First-principles data

NiIn2SnO6 (P-6m2) | DFT (PBEsol) | lattice parameter a 3.504 Å | c-axis lattice parameter 11.60 Å | D_calc 6.769 g cm⁻³ | mean nearest-neighbor separation 2.001 Å
In3GaAs3Sb (Pm, #6) | DFT (PBEsol) | E_form -0.15 eV atom⁻¹
zinc-blende ZnS (F-43m) | DFT-LDA | Poisson's ratio (Voigt–Reuss–Hill average) 0.312 | longitudinal sound velocity v_l (polycrystalline) 5.625 km/s | S-wave velocity of the polycrystalline material 2.938 km/s | Debye temperature (elastic) 368.6 K; vs lab value: Poisson's ratio = 0.29 (sphalerite, CVD material), longitudinal speed of sound = 5.4 km/s (from the elastic moduli and density), transverse speed of sound = 2.78 km/s (from the shear modulus and density), Debye temperature = 352 K (sphalerite, 77 K)
rock-salt SiC (Fm-3m) | DFT-LDA | volume 8.0 Å^3/atom; vs lab value: SiC (R3m): volume = 10.35 Å³/atom (diffraction)
Fe-Zn compound FeZn13 (C2/m, #12), biaxially strained by +1.5% in the (001) plane, cell otherwise fixed | AM05 | average DOS within approximately ±0.4 eV of the Fermi level 0.283 states/eV per atom
BiSbS3, two-dimensional (2D) nanosheet | DFT (PBE) | E_vac − E_VBM 5.95 eV
cubic CsSnBr3 (Pm-3m) | LDA (VWN) | theoretical smallest valence-to-conduction band gap at the same k-point 0.439 eV
theta-TaN (P-6m2, #187) | DFT (PBEsol) | bulk modulus B 365 GPa; vs lab value: bulk modulus = 369 GPa (powder, synchrotron XRD in a diamond anvil cell to 41 GPa)